{"compound": "VCrP", "space_group": "P-31m", "method": "r2SCAN", "formation energy per atom [eV/atom]": -0.18}
{"compound": "TiTaMo2O6", "space_group": "R3", "method": "r2SCAN-L", "remark": "doubtful: a missing or small moment may come from starting with too little spin, or none", "DOS near EF (about ±0.2 eV) [states/eV per atom]": 0.749}
{"compound": "TaNbW6", "space_group": "Amm2", "method": "r2SCAN", "ρ_calc [g/cm³]": 17.47, "mean nearest-neighbour distance [Å]": 2.767, "lattice constant a [Å]": 6.399, "cell length b [Å]": 6.395, "c-axis lattice parameter [Å]": 19.18}
{"compound": "β-WB", "space_group": "Cmcm", "system": "+2.4% biaxial strain in the (001) plane, other dimensions held", "method": "HSE03", "computed energy band gap [eV]": 0.00, "lab value": "unstrained WB (β, orthorhombic Bf CrB-type, Cmcm): band gap = 0 eV (metallic, no gap)"}
{"compound": "C28H20F4N6", "space_group": "P21/m", "system": "at 1.5 GPa", "method": "r2SCAN+D3(BJ)", "average volume per atom [A^3/atom]": 9.1, "lab value": "C28H20F4N6 (P21/m) at ambient pressure: volume = 10.27 Å³/atom (150 K, diffraction)"}
{"compound": "wurtzite-derived Mg₂SbN₃", "space_group": "Cmc2₁", "method": "PBEsol+D3(BJ)", "formation energy per atom [eV/atom]": -0.65}
{"compound": "FeRu₂V₅", "space_group": "I4/mmm", "system": "uniaxial strain ε = -2% along [001]", "method": "mBEEF", "DOS near EF (about ±0.2 eV) [states/eV per atom]": 0.729}
{"compound": "Ag₃RhTiHf", "space_group": "P4mm", "method": "r2SCAN", "ρ_calc [g/cm³]": 10.59, "mean nearest-neighbour distance [Å]": 2.763, "lattice constant a [Å]": 3.408, "avg. 1NN shell distance (Ag site) [Å]": 2.923}
{"compound": "PtCu5Al6", "space_group": "Cmmm", "method": "PBEsol", "formation energy per atom [eV/atom]": -0.33}
{"compound": "C₄H₃F₂N", "space_group": "Pbca", "system": "at 2 GPa", "method": "r2SCAN+D3(BJ)", "average volume per atom [A^3/atom]": 9.0, "lab value": "C4H3F2N (Pbca) at ambient pressure: volume = 10.40 Å³/atom (120 K, diffraction)"}
{"compound": "MoNi3", "space_group": "Pmmn", "system": "+0.8% biaxial strain in the (001) plane", "method": "HSE06", "DOS near EF (about ±0.2 eV) [states/eV per atom]": 0.459, "strain-induced change in total energy [meV atom⁻¹]": 1.819, "average in-plane normal stress (+ tensile, − compressive) [GPa]": 3.400}
{"compound": "BeMnSeTe", "space_group": "P3m1", "method": "PBEsol", "average volume per atom [A^3/atom]": 22.7}